DFT results

Q: What does SevenNet-l3i5 (machine-learned potential) give for Hg2Zn5S6Te [R3m] (-2% biaxial strain in the (0001) plane)?
A: The mean atomic volume is 22.8 Å^3/atom.

Experimentally, unstrained Ag3Sb (Pmm2) has a volume of 18.69 Å³/atom (diffraction).
Task: estimate the SevenNet-l3i5 (machine-learned potential) result for dyscrasite (Ag3Sb) [#25] (-1.6% [100] uniaxial strain) (remark: doubtful: it relaxed to a cell whose proportions differ from the given one's by over 8%).
Answer: mean atomic volume 20.3 Å^3/atom

Task: estimate the GGA-PBE result for Ga2CS [#156] (biaxially strained by +3% in the (0001) plane).
Answer: mean atomic volume 17.7 Å^3/atom

Task: estimate the AM05 result for manganese rhodium cobalt germanide (Mn2RhCoGe2) [#187].
Answer: mean atomic volume 12.7 Å^3/atom

Q: What does SevenNet-0 (machine-learned potential) give for Hg2P3 [C2/m] (remark: doubtful: it relaxed to a cell whose proportions differ from the given one's by over 8%)?
A: The mean atomic volume is 25.7 Å^3/atom.

Task: estimate the GGA-PBEsol result for intermetallic FeCo2MnNi4 [#115].
Answer: mean atomic volume 10.6 Å^3/atom

Q: What does GGA-PBE give for cobalt palladium nickel germanide (Co2Pd3Ni3Ge8) [#6] (biaxially strained by +1.6% in the (100) plane)?
A: The mean atomic volume is 14.9 Å^3/atom.

Task: estimate the PET-OMAD-S (machine-learned potential) result for calcium gallium zirconium oxide (CaGa2ZrO6) [#121] (pressurized to 5 GPa).
Answer: mean atomic volume 10.4 Å^3/atom

Task: estimate the r2SCAN meta-GGA result for strontium tin niobium oxide (Sr2SnNbO6) [#123] (pressurized to 9 GPa).
Answer: mean atomic volume 12.7 Å^3/atom

Q: What does GGA-PBEsol give for CaPd2Ge2 [I4/mmm]?
A: The mean atomic volume is 18.4 Å^3/atom.

Q: What does PBEsol+D3(BJ) give for beryllium zinc sulfide (BeZn3S4) [#156]?
A: The mean atomic volume is 17.5 Å^3/atom.

Q: What does GFN1-xTB (tight binding) give for hafnium titanium oxide (HfTi3O8) [#21] (biaxially strained by -3% in the (100) plane)?
A: The mean atomic volume is 10.4 Å^3/atom.